Calculated properties

When sodium azide (NaN3) (#12) is calculated with WC, the E_f is -0.13 eV per atom. Experiment gives NaN3 (R-3m) a formation enthalpy of 0.0562 eV/atom (298.15 K).
When Cu3Al2GaO6 (C2/m) is calculated with DFT (PBEsol) (remark: doubtful), the harmonic mean of the directional hole effective masses is 1.891 m_e.
We ran optB86b-vdW on RuAg (#166) and found that its N(E) within ~0.2 eV of EF is 1.344 states/eV per atom and its mean Fermi speed is 3.625 10⁵ m/s.
When Ti4CN3 (#123) is calculated with DFT (PBE), the N(E) within ~0.2 eV of EF is 0.384 states/eV per atom.
We ran DFT (r2SCAN) on Ta2W3 (#166) and found that its N(E) within ~0.2 eV of EF is 0.393 states/eV per atom, its orientationally averaged unscreened plasma frequency is 5.904 eV, its Drude plasma frequency for light polarized in the basal plane is 6.124 eV, its bare c-axis plasma frequency ωp,c is 5.439 eV, its bulk resistivity × MFP, directional mean is 11.25 10⁻¹⁶ Ω m² and its basal-plane ρλ is 10.57 10⁻¹⁶ Ω m².
When CaAl2Si2-type BaMg2As2 (P-3m1) is calculated with r2SCAN+D3(BJ), the theoretical VBM–CBM gap is 1.42 eV.
We ran DFT (PBEsol) on hexagonal close-packed titanium (at 3 gigapascals) and found that its N(E) within ~0.2 eV of EF is 1.036 states/eV per atom, its orientationally averaged unscreened plasma frequency is 4.031 eV, its Drude plasma frequency for light polarized in the basal plane is 3.993 eV, its bare c-axis plasma frequency ωp,c is 4.108 eV, its bulk resistivity × MFP, directional mean is 11.12 10⁻¹⁶ Ω m² and its basal-plane ρλ is 12.16 10⁻¹⁶ Ω m². Measurements on Ti (P63/mmc) at ambient pressure find a plasma energy of 2.52 eV (Drude fit by eye to infrared optical constants).
We ran LAK on Mg3LuSc2 (#164) and found that its N(E) within ~0.4 eV of EF is 0.868 states/eV per atom.
When lithium niobite (LiNbO2) (under biaxial strain of +0.75% in the (0001) plane) is calculated with HSE06@PBE, the theoretical VBM–CBM gap is 2.38 eV.
We ran RPBE on AuIn2 (#225) ((111) biaxial strain, ε∥ = +3%, ε⊥ = 0) and found that its N(E) within ~0.2 eV of EF is 0.393 states/eV per atom, its mean Fermi speed is 10.89 10⁵ m/s and its mean biaxial stress (tension positive) is 2.479 GPa.
When scandium monosulphide (ScS) (#194) is calculated with DFT (r2SCAN), the theoretical VBM–CBM gap is 0.00 eV. Measurements on ScS (Fm-3m) find a band gap of 0 eV (metallic, no gap).
We ran MACE-MPA-0 (machine-learned potential) on rock-salt TaC (Fm-3m) (+1.2% uniaxial strain along [001]) and found that its E(ε) − E(0) is 3.141 meV/atom and its uniaxial stress (+ tensile, − compressive) is 7.405 GPa.